- Ru [Fm-3m]: r2SCAN meta-GGA volume 14 Å³/atom; vs experiment: Ru (P63/mmc): volume = 13.57 Å³/atom (diffraction)
- Zr2MnIr2RhAl2 [P-4m2]: r2SCAN meta-GGA volume 15 Å³/atom
- Rh6PdCu [C2/m], +0.75% biaxial strain in the (001) plane: r2SCAN meta-GGA volume 14 Å³/atom
- C₈H₇Cl₄N₂O₂ [#11], under 1.5 GPa: HSE06+D3(BJ) volume 11 Å³/atom; vs experiment: C8H7Cl4N2O2 (P21/m) at ambient pressure: volume = 11.99 Å³/atom (100 K, diffraction)
- Ge₂N₂O [#44], (100) plane strained biaxially by +1%: DFT (PBEsol) volume 14 Å³/atom; vs experiment: unstrained Ge2N2O (Cmc21): volume = 13.68 Å³/atom (diffraction)
- ordered Ge₀.₅Si₀.₅O₂ [#43]: DFT (PBEsol) volume 15 Å³/atom
- ordered Ta₀.₅Nb₀.₅N [#164], (112̄0) plane strained biaxially by -0.75%: r2SCAN meta-GGA volume 11 Å³/atom
- C₂H₆Hg [#14]: r²SCAN+rVV10 volume 10 Å³/atom
- Sn₇S₆Se [#148], (112̄0) plane strained biaxially by +0.75%: PET-MAD-S 1.6 (machine-learned potential) volume 26 Å³/atom
- rock-salt yttrium monotelluride: r2SCAN meta-GGA volume 29 Å³/atom; vs experiment: volume = 28.30 Å³/atom (diffraction)
- IrO₃ (iridium trioxide) [#167], (112̄0) plane strained biaxially by -2%: DFT (PBEsol) volume 10 Å³/atom
- VHg [P21/m]: DFT (PBEsol) volume 17 Å³/atom
- NiAl3 [Pmmm], -0.8% biaxial strain in the (001) plane: SCAN volume 14 Å³/atom
- Co₆Pd₂FeNi [#38]: PET-OMat-S (machine-learned potential) volume 12 Å³/atom
- ScInAlN₃ [#156], -1.2% axial strain in the [0001] direction: r2SCAN meta-GGA volume 13 Å³/atom
- Hg₂Zn₅S₅Se₂ [#160]: r2SCAN meta-GGA volume 22 Å³/atom